Experiment gives CsCl (Pm-3m) a band gap of 8.3 eV. HSE06 with spin-orbit coupling gives alpha-CsCl (space group Pm-3m, No. 221) (at the r2SCAN+rVV10 geometry) a calculated energy gap of 6.58 eV.

As measured, Sn2SrSe4 (Fdd2) has a volume of 28.99 Å³/atom (293 K, diffraction). HSEsol predicts that Sn2SrSe4 (space group Fdd2, No. 43) (remark: it relaxed far from the starting structure) has a volume of 29.5 A^3/atom.

Experiment gives IrNb (P4/mmm) a volume of 15.68 Å³/atom (diffraction). B3LYP predicts that L10 IrNb has a volume of 16.2 A^3/atom.

Experimentally, In3Ce (Pm-3m) has a formation enthalpy of -47.88 kcal/mol (AuCu3 type, 298 K, DTA). r2SCAN meta-GGA gives In3Ce (space group Pm-3m, No. 221) an enthalpy of formation of -0.55 eV atom⁻¹.

Experimentally, RbF (Fm-3m) has a shear modulus of 13 GPa (rocksalt), a Young's modulus of 33.35 GPa (NaCl structure, polycrystal, 298 K, Voigt-Reuss-Hill average of single-crystal constants, from single-crystal elastic constants), a Poisson's ratio of 0.303 (rock salt, single crystal, 300 K, Hill average from single-crystal constants, ultrasonic pulse), a C11 of 55.09 GPa (NaCl type, single crystal, 300 K) and a C12 of 12.5 GPa (rock salt, single crystal). HSE06 hybrid DFT predicts that rocksalt RbF (space group Fm-3m, No. 225) has an isotropic shear modulus of 13.9 GPa, an E_iso of 35.5 GPa, a Poisson's ratio (polycrystalline average) of 0.279, a C11 of 53.5 GPa, a C12 of 13.4 GPa and a C13 of 13.4 GPa.

Measurements on Zn2P2S6 (C2/m) find a band gap of 3.3 eV (optical absorption). HSEsol gives Zn2P2S6 (space group C2/m, No. 12) a calculated energy gap of 3.17 eV.

RPBE gives 1:2 ordered perovskite Nb2MgBa3O9 an optical dielectric constant of 4.77.

BLYP gives Yb2Ti2O7 (space group Fd-3m) a calculated energy gap of 0.00 eV.

B3LYP gives MgBa3Sb2O9 (space group P63/mmc, No. 194) an optical dielectric constant of 3.53.

revPBE predicts that CdI2-type VCl2 (remark: it relaxed far from the starting structure; in its own antiferromagnetic order) has a magnetization M of 0.00 μB/atom.

r2SCAN meta-GGA gives Ni12LaB6 (space group Cmc21, No. 36) a magnetization M of 0.00 μB/atom.

Measurements on LiAl3 (Pm-3m) find a = 4.01 Å (δ' (L1_2), precipitate in Al-Li alloys). DFT (PBE) gives δ′-LiAl3 (space group Pm-3m) a lattice constant a of 4.026 Å.

Measurements on TiEuO3 (Pm-3m) find a volume of 11.91 Å³/atom (diffraction). B3LYP predicts that cubic TiEuO3 has a volume of 12.1 A^3/atom.

MS2 predicts that kesterite-type ZnCu2GeS4 has a volume of 18.5 A^3/atom.

B3LYP gives TbInO3 (space group P63cm) (remark: 4f levels left out) a calculated min. direct gap of 4.01 eV.

Experiment gives KBr (Fm-3m) a longitudinal speed of sound of 3.08 km/s (298 K), a transverse speed of sound of 1.695 km/s (isotropic speed) and a Debye temperature of 177 K (representative value). r2SCAN+D4 predicts that rocksalt KBr (space group Fm-3m, No. 225) has a longitudinal sound speed of 3.21 km/s, a shear sound velocity of 1.79 km/s and a Debye temperature of 173 K.

When Cu3YBa2O7 (Pmmm) is measured, the longitudinal speed of sound is 4.2 km/s (ceramic, 300 K), the transverse speed of sound is 2.6 km/s (ceramic, 300 K) and the Debye temperature is 430 K (calorimetric, low-temperature limit). r2SCAN+D3 predicts that Y-123 (Cu3YBa2O7) has a longitudinal sound speed of 5.86 km/s, a shear sound velocity of 3.23 km/s and a Debye temperature of 451 K.

Experimentally, Bi4Pb7Se13 (C2/m) has a volume of 28.80 Å³/atom (300 K, diffraction). r2SCAN+D3 gives Bi4Pb7Se13 (space group C2/m, No. 12) a volume of 29.1 A^3/atom.

rVV10 predicts that half-Heusler BiPdGd has an enthalpy of formation of -0.89 eV atom⁻¹.

vdW-DF-cx gives Mg2GeSe4 (space group Pnma) an enthalpy of formation of -0.85 eV atom⁻¹.

In the lab, Fe2BaSe3 (Pnma) shows a = 11.883, b = 5.414, c = 9.141 Å (5 K, diffraction, on the paper's own axes). optB86b-vdW predicts that Fe2BaSe3 (space group Pnma, No. 62) has a lattice constant a of 11.577 Å, a lattice parameter b of 5.354 Å and a cell length c of 9.044 Å.

As measured, CdMg3 (P63/mmc) has a formation enthalpy of -22.6 kJ/mol for CdMg3 (298 K). PBE0 predicts that Ni3Sn-type CdMg3 has an enthalpy of formation of -0.07 eV atom⁻¹.

optB86b-vdW gives Mg7Si4O16H2 (space group C2, No. 5) a lattice constant a of 10.247 Å, a lattice parameter b of 11.658 Å, a cell length c of 5.696 Å and an interaxial angle β of 126.47 °.

As measured, Eu2W3O12 (C2/c) has a volume of 13.89 Å³/atom (diffraction). PBE+D3 gives Eu2W3O12 (space group C2/c) (remark: D3 may have made this false) a volume of 14.3 A^3/atom.